Se1 Te1 Zr1 [P3̄m1] / HSE06+D3(BJ) (remark: without LO-TO splitting) / highest phonon wavenumber at q = 0 (without LO–TO splitting) 266 cm-1
SiGe3C4 [P-43m] / AM05 / mean atomic volume 11.5 A^3/atom
Ca1 Se3 Sr2 [P3̄m1] / DFT-PBEsol / electron band mass 0.37 m₀
Ag1 Pd1 Ti4 [Cmmm] / DFT (r2SCAN) (remark: without LO-TO splitting) / highest phonon wavenumber at q = 0 (without LO–TO splitting) 307 cm-1
otavite (CdCO3) [R-3c], at 6 GPa / DFT-PBEsol / elastic constant C33 120.1 GPa / elastic constant C44 42.84 GPa / Poisson's ratio (Voigt–Reuss–Hill average) 0.368 / vL (polycrystal) 5.873 km/s / vt (polycrystal) 2.685 km/s / Debye characteristic temperature from elastic data 406.8 K
rocksalt calcium telluride [Fm3̄m], +4.5% biaxial (110) strain at constant perpendicular cell length / DFT-PBEsol / E(ε) − E(0) 34.23 meV atom⁻¹ / mean in-plane normal stress in the tension-positive convention 3.553 GPa
Al1 Be1 Ga1 Se4 [I4̄], ε_biax = -0.8% in the (001) plane / B3LYP+SOC (remark: without LO-TO splitting) / highest phonon wavenumber at q = 0 (without LO–TO splitting) 461 cm-1
Na1 P1 Zn1 [P6₃/mmc] / hybrid DFT (HSE06) / ΔEf -0.50 eV/atom
In2O3 [Pbcn] / hybrid DFT (HSE06) / calculated smallest valence-to-conduction band gap at the same k-point 2.502 eV [experimental value: In2O3 (Ia-3): optical gap = 3.7 eV (roughly, the onset of strong absorption, above a weak onset, at an unstated temperature)]
BaLa2Zn2 [Cmmm] / hybrid DFT (HSE06) / ΔEf -0.15 eV/atom
SnGe3Si6 [R3m], +2.4% biaxial strain in the (0001) plane, other dimensions held / DFT-PBEsol / lowest optical phonon frequency at Γ (imaginary shown as negative) 48.17 cm-1
platinum digermanide [Fm3̄m] / DFT (r2SCAN) / average DOS within approximately ±0.2 eV of the Fermi level 0.375 states/eV per atom / Fermi-surface average of vF 7.840 10⁵ m/s
Fe1 Pb2 [P4₂/mnm] / rVV10 (remark: not the ground state) / magnetic moment per atom 0.50 μB/atom
CuAgSiSe3 [P21] / hybrid DFT (HSE06) / mean atomic volume 23.0 A^3/atom
At1 H4 N1 [Imm2], ε_biax = +2% in the (001) plane / DFT (r2SCAN) (remark: doubtful: two programs disagree under PBEsol) / c lattice constant 5.077 Å
B2 PdAl / HISS / calculated electronic band gap 0.00 eV
O2 S1 Se1 Sn1 Sr2 [Cm] / DFT-PBEsol / mean atomic volume 20.3 A^3/atom
Mg3ZnGe8 [R-3m] / MACE-MPA-0 (machine-learned potential) / mean atomic volume 20.9 A^3/atom
B1 Ga2 In1 Sb4 [R3m] / DFT-PBEsol / Debye characteristic temperature from elastic data 248.7 K
LaPtBiO6 [P312] / r2SCAN+rVV10 / directionally averaged hole effective mass (harmonic mean) 1.991 m₀
BaIrSiO6 [P312] / hybrid DFT (HSE06) / ΔEf -1.87 eV/atom
Rh2 Sc1 Zr1 [Fm3̄m] / DFT-PBEsol / ΔEf -0.88 eV/atom
C2H2O4 [P21/c], at 1 GPa / HSE06+D3(BJ) / lowest optical phonon frequency at Γ (imaginary shown as negative) 70.21 cm-1
Al1 Co7 [Fm3̄m], +1.5% [001] uniaxial strain / MEAM (force field) / lowest optical phonon frequency at Γ (imaginary shown as negative) -67.13 cm-1